DFT results

Q: What does r²SCAN give for a (10-1)-oriented Pt4La2B surface in P21/m?
A: The γ_surf is 1.10 J m-2.

Q: What does r2SCAN+U give for a neutral oxygen vacancy in CrCuSbO6 in P42nm (O-rich)?
A: The formation energy is 1.64 eV.

Q: What does r²SCAN give for MnSi17N24 in Pm?
A: The formation enthalpy is -1.19 eV/atom.

Q: What does r2SCAN+rVV10 give for Ho2TeSe2 in Fddd?
A: The density is 6.82 g/cc and the ΔE vs. competing phases is 7 meV atom⁻¹.

Q: What does r²SCAN give for Na2SeO3 in P-3 (no spin)?
A: The formation enthalpy is -1.56 eV/atom.
When Na2SeO3 (P21/c) is measured, the formation enthalpy is -958.6 kJ/mol (298 K).

Task: estimate the r2SCAN+rVV10 result for hexagonal WC in P-6m2.
Answer: crystal elongation from the Wulff construction 1.19, flatness of the equilibrium crystal shape 1, surface area fraction of the dominant form on the equilibrium crystal shape 32 %, mean specific surface energy of the Wulff polyhedron 4.45 J m-2, 5 nm particle formation energy 0.153 eV/atom and Wulff crystal sphericity 0.96
Measurements on WC (P-6m2) find a mean surface energy of 2.8 J/m².

Q: What does HSE06 give for Mn8CoCa8Si7O32 in Cm?
A: The formation enthalpy is -2.71 eV/atom.

Task: estimate the r²SCAN result for Co15La2Li2 in R-3m.
Answer: compression modulus 124 GPa

Q: What does r2SCAN+rVV10 give for KSbTe2 in R-3m?
A: The crystal elongation from the Wulff construction is 1.14, the flatness of the equilibrium crystal shape is 1, the surface area fraction of the dominant form on the equilibrium crystal shape is 43 %, the mean specific surface energy of the Wulff polyhedron is 0.30 J m-2, the 5 nm particle formation energy is -0.526 eV/atom and the Wulff crystal sphericity is 0.931.

Task: estimate the HSE06 result for NaInO2 in R-3m.
Answer: theoretical smallest direct gap 3.67 eV
As measured, NaInO2 (R-3m) has a band gap of 3.9 eV (powder).

Q: What does r²SCAN give for Ru2Eu5O12 in C2/m?
A: The shear modulus G is 62 GPa and the E is 162 GPa.

Q: What does r2SCAN+U+rVV10 give for a (101)-oriented anatase TiO2 surface in I41/amd?
A: The ionization potential is 7.70 eV.
In the lab, it shows an ionisation energy of 8.07 eV ((101) face, photoelectron spectroscopy).